Computed values

Task: estimate the r2SCAN meta-GGA result for ZrAs<sub>2</sub>O<sub>7</sub> (P2<sub>1</sub>2<sub>1</sub>2<sub>1</sub>, No. 19).
Answer: ρ 3.53 g/cm3, decomposition energy ΔE<sub>d</sub> (compound minus competing phases) 30 meV atom⁻¹ and cohesive energy per atom 5.15 eV per atom

Q: What does r2SCAN meta-GGA give for Si: the Si(001) surface with 2 F and 1 Si added, structure edd84a?
A: The energy change from the start is 0.23 eV.

Q: What does r2SCAN meta-GGA give for CsLa<sub>2</sub>H<sub>2</sub>S<sub>2</sub> (P-3m1, No. 164)?
A: The mean atomic volume is 25 Å3/atom.

Q: What does r2SCAN meta-GGA give for NpCdSn<sub>2</sub> (P4/mmm, No. 123)?
A: The heat of formation is -0.3 eV per atom.

Task: estimate the r2SCAN meta-GGA result for HfIr2Pt (P-3m1).
Answer: heat of formation -1.0 eV per atom

Q: What does PBEsol give for GaN: GaN with 2 N and 2 H added, in charge state +2, structure a0a646?
A: The energy change from the start is 0.11 eV.

Task: estimate the r²SCAN+rVV10 result for Cs<sub>2</sub>ZrB<sub>6</sub>O<sub>12</sub> (R-3, No. 148).
Answer: heat of formation -2.8 eV per atom

Q: What does r²SCAN+D4 give for rhombohedral YOF (R-3m, No. 166)?
A: The mean atomic volume is 13 Å3/atom.
As measured, it has a volume of 13.10 Å³/atom (diffraction).

Q: What does PBE phonon scattering with HSE06-matched bands in an energy-diffusion equation give for a 0.5 µm, 1×10¹⁵ cm⁻³ doped InP layer?
A: The drift velocity of electrons at the breakdown electric field is 0.556 10⁷ cm/s.

Task: estimate the DD-RSH-CAM with spin-orbit coupling result for Bi<sub>2</sub>InS<sub>4</sub>Cl (C2/m, No. 12).
Answer: theoretical band gap 2.1 eV

Q: What does r2SCAN meta-GGA give for HfPt2 (Pnma)?
A: The theoretical band gap is 0.0 eV.

Q: What does HSE06+D3 give for defect chalcopyrite CdGa<sub>2</sub>Se<sub>4</sub> (I-4, No. 82)?
A: The theoretical band gap is 2.5 eV.
Measurements on it find a band gap of 2.43 eV (single crystal, photoelectric measurements).

Q: What does r2SCAN meta-GGA give for the (0001) face of Li<sub>2</sub>AcRh<sub>3</sub> (P6/mmm, No. 191)?
A: The electron work function is 2.1 eV.

Task: estimate the r²SCAN, with faces that PET-OMat relaxed and DFT didn't result for Ta<sub>2</sub>N<sub>3</sub>F (C2/m, No. 12).
Answer: formation energy of a 5 nm nanoparticle (slabs relaxed with an MLIP only) -1.614 eV per atom

Q: What does r²SCAN+rVV10 give for the (11-1) face of AlSbO<sub>4</sub> (P2/c, No. 13)?
A: The ionisation energy is 7.5 eV.

Task: estimate the r²SCAN+rVV10 result for the (01-18) surface of TlCd2Cl7 (R-3m) (remark: perhaps lowered by a distortion).
Answer: surface energy per unit area 0.2 J m⁻²